{"formula": "TiMoGe", "sg": "Pnma", "xc": "TASK", "calculated band gap [eV]": 0.00}
{"formula": "monoclinic PbHgTe2", "sg": "C2", "xc": "PBEsol", "volume [Å³/atom]": 30.1}
{"formula": "Pt3Cu2", "sg": "R-3m", "xc": "HSE06", "density of states within about 0.2 eV of the Fermi level [states/eV per atom]": 0.465}
{"formula": "orthorhombic Nb2CoIr", "sg": "Pmn2_1", "xc": "PBEsol", "density of states within about 0.2 eV of the Fermi level [states/eV per atom]": 0.618}
{"formula": "PbSnTe2", "sg": "Pmm2", "xc": "HSE06", "volume [Å³/atom]": 33.5}
{"formula": "triclinic TeSe3O", "sg": "P1", "case": "+1.5% strain applied along the [010] axis", "xc": "mTASK", "mean electron effective mass [m_e]": 1.07}
{"formula": "tetragonal Ta3Ni4", "sg": "I4/mmm", "case": "-0.8% equibiaxial strain in (110)", "xc": "r²SCAN", "calculated band gap [eV]": 0.00}
{"formula": "Ag3SeO3F3", "sg": "R3", "xc": "TASK", "density of states within about 0.2 eV of the Fermi level [states/eV per atom]": 0.815}
{"formula": "trigonal Cu2HfP2", "sg": "P-3m1", "case": "-0.5% equibiaxial strain in (0001)", "xc": "r²SCAN", "lattice constant a [Å]": 3.763, "lattice constant c [Å]": 6.156, "density [g/cm³]": 8.085, "mean distance to the nearest neighbour [Å]": 2.364, "shortest distance from P to its first shell of neighbours [Å]": 2.292, "longest distance from P to its first shell of neighbours [Å]": 2.652, "lab value": "unstrained Cu2HfP2 (P-3m1): a = 3.799, c = 6.16 Å (powder)"}
{"formula": "orthorhombic carbon dioxide (CO2)", "sg": "Pbcn", "case": "under 1.5 GPa pressure", "xc": "r2SCAN0", "calculated smallest direct gap [eV]": 9.550}
{"formula": "SrMnCl4", "sg": "P2/m", "case": "on the lattice of CaMnCl4", "xc": "r²SCAN", "largest spin moment on one atom [μB]": 4.525}
{"formula": "tetragonal Nb6MoPd", "sg": "I4/mmm", "case": "-0.5% equibiaxial strain in (110)", "xc": "r²SCAN", "density of states within about 0.2 eV of the Fermi level [states/eV per atom]": 0.733, "energy relative to the unstrained cell [meV/atom]": 0.834, "mean in-plane stress, positive in tension [GPa]": -1.305}
{"formula": "monoclinic W2MoS4Te2", "sg": "Cm", "case": "+2% strain applied along the [010] axis", "xc": "rev-vdW-DF2", "hole mass (harmonic mean over directions) [m_e]": 0.846, "energy relative to the unstrained cell [meV/atom]": 4.204, "uniaxial stress, positive in tension [GPa]": 3.314}
{"formula": "tetragonal Pt4AuZn3", "sg": "I4/mmm", "xc": "rMS-RPBEl", "density of states within about 0.2 eV of the Fermi level [states/eV per atom]": 0.311}
{"formula": "orthorhombic Au2Cu", "sg": "Cmmm", "xc": "EAM (force field)", "energy relative to the I4/mmm order [meV/atom]": -10.93}
{"formula": "monoclinic Cr3Au7", "sg": "C2/m", "xc": "MACE-MPA-0 (machine-learned potential)", "remark": "not the ground state; without LO-TO splitting", "highest zone-center phonon frequency [cm-1]": 185}
{"formula": "tetragonal Sc4CSb2", "sg": "I4/mmm", "xc": "PBEsol", "remark": "without LO-TO splitting", "highest zone-center phonon frequency [cm-1]": 568}
{"formula": "trigonal ZnSb2", "sg": "P-3m1", "case": "in the CdSb2 lattice", "xc": "WC", "calculated band gap [eV]": 0.00}
{"formula": "tetragonal Zr4MoGa3", "sg": "I4/mcm", "case": "under 8 GPa pressure", "xc": "HSE06", "calculated band gap [eV]": 0.00}
{"formula": "hexagonal NaNi2Ga", "sg": "P6_3/mmc", "xc": "SevenNet-l3i5 (machine-learned potential)", "formation energy [eV/atom]": -0.12}
{"formula": "MgHg2ZnTe4", "sg": "I-4", "xc": "HSE06", "calculated smallest direct gap [eV]": 1.252, "hole mass (harmonic mean over directions) [m_e]": 0.205}
{"formula": "orthorhombic Sc3In5", "sg": "Cmmm", "xc": "r²SCAN", "bulk modulus [GPa]": 69}
{"formula": "Ca2ZnNSb", "sg": "P21/m", "case": "-0.5% biaxial strain in the (100) plane", "xc": "HSE06", "longest distance from Sb to its first shell of neighbours [Å]": 2.571, "strain normal to the (100) plane [%]": 0.323}
{"formula": "orthorhombic LaInCaTe3", "sg": "Cmcm", "xc": "PET-OMat-S (machine-learned potential)", "remark": "without LO-TO splitting", "highest zone-center phonon frequency [cm-1]": 226}
{"formula": "MgSc5Mn3Ni3", "sg": "Imm2", "xc": "PBEsol", "volume [Å³/atom]": 15.6}
{"formula": "SrSnV2O8", "sg": "P-3m1", "xc": "r²SCAN", "volume [Å³/atom]": 15.4}
{"formula": "monoclinic MoPO5", "sg": "C2/c", "case": "under 2 GPa pressure", "xc": "PBEsol", "largest spin moment on one atom [μB]": 0.846}
{"formula": "orthorhombic LaPd3Ge", "sg": "Imma", "xc": "PBEsol", "formation energy [eV/atom]": -0.72}
{"formula": "TiMoCo6", "sg": "P-6m2", "xc": "MACE-MPA-0 (machine-learned potential)", "shear modulus (Hill average) [GPa]": 90.21, "Young's modulus (Hill average) [GPa]": 234.8, "elastic constant C11 [GPa]": 342.2, "elastic constant C12 [GPa]": 139.6, "elastic constant C13 [GPa]": 115.0, "elastic constant C33 [GPa]": 348.5}
{"formula": "rhombohedral Lu2SiSe", "sg": "R-3m", "xc": "optB86b-vdW", "density of states within about 0.2 eV of the Fermi level [states/eV per atom]": 0.212, "mean Fermi velocity [10⁵ m/s]": 5.201}
{"formula": "tetragonal Mg2SSe", "sg": "I4_1/amd", "xc": "GW (G₀W₀@HSE06)", "calculated band gap [eV]": 3.88}
{"formula": "TiRh4Zn2Ge", "sg": "P4/mmm", "case": "P4/mmm order with 33% unlike pairs", "xc": "SevenNet-l3i5 (machine-learned potential)", "energy relative to the P4/mmm order with 100% unlike pairs [meV/atom]": -2.872}